DFT results

Calculations on rutile MoO$_2$ (P4$_2$/mnm, No. 136) with PBEsol+DMFT yield a largest lasting moment of a d shell in the paramagnet of 1.629 μB and a largest instantaneous moment of a d shell of 2.120 μB.

With DFT (LDA), we obtain for ordered Bi$_2$Se$_{0.5}$Te$_{2.5}$ (R$\bar{3}$m, No. 166) an energy of formation of -0.23 eV per atom.

As measured, unstrained ZnSnO3 (R-3) has a band gap of 3.7 eV (powder, optical absorption). With DD-r2SCANH, we obtain for ilmenite-type ZnSnO3 (R-3) (-3% biaxial strain in the (0001) plane) a calculated band gap of 4.70 eV.

Calculations on LuSbO$_4$ (I4$_1$/a, No. 88) with HISS yield a volume of 12.0 Å³ per atom.

With DFT (PBEsol), we obtain for ordered CdS$_{0.6}$Te$_{0.4}$ (R3m, No. 160) a shear modulus (Hill average) of 15.30 GPa, a Young's modulus (Hill average) of 41.69 GPa, an elastic constant C11 of 74.93 GPa, an elastic constant C12 of 39.43 GPa, an elastic constant C13 of 35.52 GPa and an elastic constant C33 of 83.08 GPa.

Experimentally, unstrained GeBi2Te4 (hexagonal, R-3m) has a density of 7.54 g/cm³ (experimental density). Experimentally, unstrained GeBi2Te4 (trigonal, R-3m) has a = 4.318, c = 41.259 Å (XRD). With r2SCAN+rVV10, we obtain for GeBi$_2$Te$_4$ (R$\bar{3}$m, No. 166) (uniaxial strain ∥ [1$\bar{1}$00]: -3.6%) a lattice constant c of 42.56 Å, a density of 7.407 g/cm³, a mean distance to the nearest neighbour of 2.995 Å, a shortest distance from Te to its first shell of neighbours of 2.960 Å, a longest distance from Te to its first shell of neighbours of 3.255 Å and a mean transverse strain of 1.167 %.

Calculations on WMn$_2$Pt (P4/mmm, No. 123) with PET-OMat-S (machine-learned potential) (remark: without LO-TO splitting) yield a top optical phonon of 238 cm⁻¹.

With DFT (PBEsol), we obtain for ordered Sn$_{0.4}$Ge$_{0.6}$S$_{0.4}$Se$_{0.6}$ (R3m, No. 160) (remark: doubtful: it relaxed to a cell whose proportions differ from the given one's by over 8%) a volume of 22.5 Å³ per atom.

With r2SCAN+rVV10, we obtain for Sr$_2$K$_2$NiO$_2$S$_2$ (I4/mmm, No. 139) a volume of 19.5 Å³ per atom.

With DFT (r2SCAN), we obtain for RuCu (P4/nmm, No. 129) an energy of formation of 0.16 eV per atom.

Calculations on RbI$_2$ (I4/mmm, No. 139) with evGW0@PBEsol yield a calculated smallest direct gap of 4.001 eV.

Calculations on LaScNi2Al2 (P-3m1) with DFT (r2SCAN) yield a density of 5.186 g/cm³, a mean distance to the nearest neighbour of 2.691 Å, a lattice constant a of 4.336 Å, a lattice constant c of 6.984 Å and a mean distance from the Al site to its 10 nearest neighbours of 2.853 Å.